{"compound": "CInSc2", "space_group": "P63/mmc, #194", "method": "r2SCAN", "mean atomic volume [Å^3/atom]": 19}
{"compound": "Ba4CdIr5", "space_group": "C2/m, #12", "method": "r2SCAN", "mean atomic volume [Å^3/atom]": 25}
{"compound": "brucite-type H2MnO2", "method": "PBE", "mean atomic volume [Å^3/atom]": 9, "observed": "volume = 8.20 Å³/atom (300 K, diffraction)"}
{"compound": "AgF6MoNa", "space_group": "P-31c, #163", "method": "r2SCAN+U", "mean atomic volume [Å^3/atom]": 15}
{"compound": "GeO3Sr", "space_group": "Pm-3m, #221", "method": "r2SCANh", "mean atomic volume [Å^3/atom]": 11, "observed": "GeO3Sr (C2/c): volume = 15.91 Å³/atom (293 K, diffraction)"}
{"compound": "LiO5SiV", "space_group": "P21/m, #11", "method": "r2SCAN+U", "mean atomic volume [Å^3/atom]": 11}
{"compound": "In2LiPS2", "space_group": "I-4m2, #119", "method": "r2SCAN+rVV10", "mean atomic volume [Å^3/atom]": 23}
{"compound": "Lu2O6W", "space_group": "P2/c, #13", "method": "HSE06", "mean atomic volume [Å^3/atom]": 12, "observed": "volume = 11.96 Å³/atom (300 K, diffraction)"}
{"compound": "Ba3CuO5Sr", "space_group": "Pmmn, #59", "method": "r2SCAN", "mean atomic volume [Å^3/atom]": 18}
{"compound": "AuCuPdZn", "space_group": "P4/nmm, #129", "method": "r2SCAN", "mean atomic volume [Å^3/atom]": 14}
{"compound": "Hf2Os5B2", "space_group": "P4/mmm", "method": "r2SCAN", "mean atomic volume [Å^3/atom]": 14}
{"compound": "AsLiPd", "space_group": "P63/mmc, #194", "method": "PBE", "mean atomic volume [Å^3/atom]": 16}
{"compound": "KS2Sc", "space_group": "R-3m, #166", "method": "HSE06", "mean atomic volume [Å^3/atom]": 23, "observed": "volume = 22.76 Å³/atom (292 K, diffraction)"}
{"compound": "CdGeNa2O4", "space_group": "I-4, #82", "method": "r2SCAN", "mean atomic volume [Å^3/atom]": 14}
{"compound": "Hf3IrPt2Sn3", "space_group": "I-4m2, #119", "method": "PBE", "mean atomic volume [Å^3/atom]": 22}
{"compound": "Cu2Pt3S4", "space_group": "P21/c", "method": "r2SCAN+rVV10", "mean atomic volume [Å^3/atom]": 17}
{"compound": "BC2Lu", "space_group": "Pbam, #55", "method": "r2SCAN", "mean atomic volume [Å^3/atom]": 10}
{"compound": "BF4K", "space_group": "I41/a, #88", "method": "PBE", "mean atomic volume [Å^3/atom]": 15, "observed": "BF4K (Pnma): volume = 11.61 Å³/atom (diffraction)"}
{"compound": "CNTh", "space_group": "C2/m, #12", "system": "ISPIN = 1", "method": "r2SCAN", "mean atomic volume [Å^3/atom]": 17}
{"compound": "F6Fe2V", "space_group": "P42/mnm, #136", "method": "r2SCAN+rVV10", "mean atomic volume [Å^3/atom]": 12}
{"compound": "LiBa2Rh", "space_group": "Fm-3m", "method": "r2SCANh", "mean atomic volume [Å^3/atom]": 30}
{"compound": "CaMg2Bi2", "space_group": "P-3m1", "method": "PBE", "mean atomic volume [Å^3/atom]": 31, "observed": "volume = 29.57 Å³/atom (173 K, diffraction)"}
{"compound": "Cl6Cs2LiMn", "space_group": "I4/mmm, #139", "method": "r2SCAN+U", "mean atomic volume [Å^3/atom]": 27}
{"compound": "BaFe2O8P2", "space_group": "P1, #1", "method": "r2SCAN+U", "mean atomic volume [Å^3/atom]": 12}
{"compound": "Co3Ge2Na3O10", "space_group": "C2/m, #12", "method": "r2SCAN", "mean atomic volume [Å^3/atom]": 11}
{"compound": "F12Mo2Pb3", "space_group": "P-6, #174", "method": "r2SCAN", "mean atomic volume [Å^3/atom]": 16}
{"compound": "Cu2I6InNa", "space_group": "C2, #5", "method": "r2SCAN+rVV10", "mean atomic volume [Å^3/atom]": 33}
{"compound": "VCr4Al2C3", "space_group": "R-3m", "system": "no spin", "method": "r2SCAN", "mean atomic volume [Å^3/atom]": 11}
{"compound": "CrF3", "space_group": "Im-3, #204", "method": "r2SCAN+U", "mean atomic volume [Å^3/atom]": 12}
{"compound": "MnV2O5", "space_group": "Cmcm", "method": "r2SCAN+U", "mean atomic volume [Å^3/atom]": 13}
{"compound": "Cd3Li5Mg2P5", "space_group": "I-4m2, #119", "method": "r2SCAN", "mean atomic volume [Å^3/atom]": 18}
{"compound": "Ca2Fe2O5", "space_group": "Pmc21", "method": "r2SCAN", "mean atomic volume [Å^3/atom]": 13, "observed": "Ca2Fe2O5 (Pnma): volume = 12.46 Å³/atom (300 K, diffraction)"}